{"formula": "ordered Zr0.5Ti0.5O2", "sg": "P21/m, no. 11", "case": "pressurized to 5 GPa", "xc": "GGA-PBE", "theoretical band gap [eV]": 3.0, "measured": "Zr0.5Ti0.5O2 (alloy, Pbcn) at ambient pressure: band gap = 3.65 eV (diffuse reflectance at room temperature)"}
{"formula": "ordered Hf0.5Zr0.5O2", "sg": "Pc, no. 7", "case": "under biaxial strain of -0.8% in the (001) plane", "xc": "GGA-PBE", "theoretical band gap [eV]": 4.0}
{"formula": "ordered Cd0.75Zn0.25Te0.5Se0.5", "sg": "Amm2, no. 38", "case": "uniaxial [001] strain of -3.6%", "xc": "HSE06@PBE", "theoretical band gap [eV]": 1.3}
{"formula": "ordered TiS1.5Se0.5", "case": "freestanding sheet, uniaxial strain of -1% parallel to the shortest primitive vector", "xc": "GFN1-xTB (tight binding)", "theoretical band gap [eV]": 0.4}
{"formula": "Pd (palladium)", "sg": "Fm-3m, no. 225", "case": "pressurized to 7.5 GPa", "xc": "RPBE+SOC", "theoretical band gap [eV]": 0.0, "measured": "Pd (Fm-3m) at ambient pressure: band gap = 0 eV (a metal, no gap)"}
{"formula": "rock-salt lanthanum phosphide", "sg": "Fm-3m, no. 225", "case": "+1.2% shear deformation between [110] and [001]", "xc": "GGA-PBEsol", "theoretical band gap [eV]": 0.0}
{"formula": "Sn2GeSi3N8", "sg": "Pm", "xc": "HSE", "theoretical band gap [eV]": 3.4}
{"formula": "AgZnN", "sg": "P63/mmc, no. 194", "xc": "r²SCAN", "theoretical band gap [eV]": 0.0}